spinel cobalt chromite by HSE06 → theoretical energy gap 3.85 eV; vs experimental value: band gap = 2.5 eV (single crystal, 10 K, optical conductivity onset from reflectivity)
Mg3MoN4 [C2] by HSE06 → theoretical energy gap 2.52 eV
Li₂BeGeO₄ [Pc] by r²SCAN+rVV10 → theoretical energy gap 5.43 eV
Tl6SeS2 [P31m], start: r²SCAN by GW (G₀W₀@r²SCAN) → theoretical energy gap 1.51 eV
Cd₂Zn₅FeSnS₉ [Cm] by HSE06 → theoretical energy gap 1.83 eV
BeB₂C₂ [Cc] by r2SCAN → theoretical energy gap 1.61 eV
GeSb2O7 [P-4m2] by r²SCAN+rVV10 → theoretical energy gap 0.08 eV
Fe₃Sn₇ [Im-3m], NM calculation by r2SCAN → theoretical energy gap 0.00 eV
CaLuAgTe₃ [Pnma] by r²SCAN+rVV10 → theoretical energy gap 1.12 eV
CrHfTiO7 [Pbcm] by r²SCAN+rVV10 → theoretical energy gap 1.76 eV
SnGe7P16 [Pm] by GW (G₀W₀@r²SCAN) → theoretical energy gap 1.82 eV
CoHfSnO6 [P321] by r²SCAN+U+rVV10 → theoretical energy gap 1.45 eV